Calculated properties

tetragonal Al5PAs4 in I-4m2, No. 119; PBEsol; volume 22.3 Å³/atom
MgBe5S2Te4 in P3m1, +3% uniaxial strain along [0001], other dimensions held; PBEsol; energy relative to the unstrained cell 7.851 meV/atom; uniaxial stress, positive in tension 3.920 GPa
tetragonal intermetallic MnGaSn in I4mm, No. 107, +1.5% (001) biaxial strain, out-of-plane dimension fixed; LAK; density of states within about 0.4 eV of the Fermi level 0.484 states/eV per atom; largest spin moment on one atom 3.931 μB
orthorhombic barium titanium oxide (BaTiO3) in C222_1, No. 20; SevenNet-l3i5 (machine-learned potential); volume 13.8 Å³/atom; vs measured: BaTiO3 (R3m): volume 12.85 Å³/atom (diffraction)
trigonal AlGeO3 in P-31m, No. 162, at 10 GPa; r2SCAN; lattice constant a 4.749 Å; lattice constant c 5.614 Å; density 4.471 g/cm³; mean distance to the nearest neighbour 1.786 Å; change in volume -5.940 %
cubic intermetallic CrIr3 in Pm-3m, No. 221, +2% [111] uniaxial strain; r2SCAN; lowest optical phonon at the zone centre (negative if imaginary) 120.0 cm⁻¹
cubic intermetallic LiLuNiSn in F-43m, No. 216, (001)-plane biaxial strain: +1%; HSE06; volume 16.9 Å³/atom
cubic intermetallic YTiAl4 in F-43m, No. 216; PBEsol (remark: without LO-TO splitting); top optical phonon 471 cm-1
hexagonal sodium beryllium arsenide (NaBeAs) in P-6m2, No. 187; M06-2X; calculated smallest direct gap 4.022 eV
Ni3Sn2Pb in R32; LDA; density of states within about 0.4 eV of the Fermi level 0.513 states/eV per atom
WMoIrCo in Pmmm, +2.4% biaxial strain in the (001) plane, other dimensions held; HISS; calculated band gap 0.00 eV
Nb6NiGa in Pm-3; r2SCAN; volume 16.7 Å³/atom
CaCdSn2P4 in I-4; PBEsol; volume 26.8 Å³/atom
rhombohedral Ge2SeTe in R3m, No. 160, +3% (0001) biaxial strain, out-of-plane dimension fixed; HSE06; calculated smallest direct gap 1.457 eV
rhombohedral ScHBrI in R3m, No. 160; rev-vdW-DF2; mean electron mass 1.14 m_e
hexagonal intermetallic Y3NiZn2Al3 in P-62m, No. 189; r2SCAN+rVV10; volume 19.3 Å³/atom
trigonal RbKLiRhH6 in P3m1, No. 156; HSE06; calculated smallest direct gap 4.585 eV
geikielite (MgTiO3) in R-3; r2SCAN; bulk modulus 183 GPa; vs measured: bulk modulus 161 GPa (single crystal, high-pressure single-crystal X-ray diffraction)
In4NAs2Sb in I-4; HSE06; volume 25.9 Å³/atom
TiWGe2Si2 in F222; PBEsol; density of states within about 0.4 eV of the Fermi level 0.400 states/eV per atom
trigonal In3AlP2As2 in P3m1, No. 156, -3% [1-100] uniaxial strain; CHGNet 0.3.0 (machine-learned potential); energy relative to the unstrained cell 1.659 meV/atom; uniaxial stress, positive in tension -0.761 GPa
Ge3Si5 in R3m; GFN1-xTB (tight binding); calculated band gap 0.29 eV
monoclinic GeCO2Cl in C2/m, No. 12, same cell size and shape as PbCO2Cl; PBEsol; static permittivity 8.0
orthorhombic Cu2CdGeS2Te2 in Fmm2, No. 42; r2SCAN; density 5.471 g/cm³; mean distance to the nearest neighbour 2.416 Å; lattice constant a 8.240 Å; lattice constant b 8.285 Å; lattice constant c 11.23 Å; mean distance from the Ge site to its 4 nearest neighbours 2.442 Å
half-Heusler ZrIrSb, -3.6% (001) biaxial strain, out-of-plane dimension fixed; PET-OMat-S+D3(BJ) (machine-learned potential); energy relative to the unstrained cell 67.77 meV/atom; mean in-plane stress, positive in tension -15.99 GPa
Mg3Zn3S2Se4 in Cm, on the lattice of Cd3Zn3S2Se4; v2-sregTM; calculated band gap 2.10 eV
monoclinic strontium calcium selenide (Sr3CaSe8) in P2, No. 3; SCAN (remark: doubtful); hole mass (harmonic mean over directions) 1.016 m_e
orthorhombic francium cesium bromide (FrCs3Br4) in Cmmm, No. 65, (010)-plane biaxial strain: -1.5%; PBEsol; volume 46.0 Å³/atom
trigonal magnesium mercury zinc telluride (Mg2HgZn3Te6) in P3m1, No. 156, same cell size and shape as Cd2HgZn3Te6; GLLB-SC; calculated smallest direct gap 1.107 eV
CoNi2Cu in P4/mmm, on the lattice of CoPt2Cu; LDA; net moment 0.74 μB/atom
L12-ordered Ni3Co, +2.4% (001) biaxial strain, out-of-plane dimension fixed; SOGGA; net moment 0.91 μB/atom; vs measured: unstrained Ni3Co (Fm-3m): saturation moment per atom 0.9 μB (extrapolated to 0 K and infinite field, magnetic induction)
Ca3Tl3SeS2Cl3 in Cm, -2% uniaxial strain along [100]; DD-r2SCANH; calculated band gap 3.93 eV